As measured, TlAgSe2 (P-31m) has a volume of 28.01 Å³/atom (diffraction).
Q: What does vdW-DF2 give for TlAgSe2 (space group P-31m)?
A: The atomic volume is 33.4 Å3/atom.